Simulation summary

alpha-CsCl (Pm-3m), +1% biaxial strain in the (111) plane by SevenNet-0 (machine-learned potential) -> volume 37.6 Å³ per atom [experimental value: unstrained CsCl (Pm-3m): volume = 35.04 Å³/atom (diffraction)]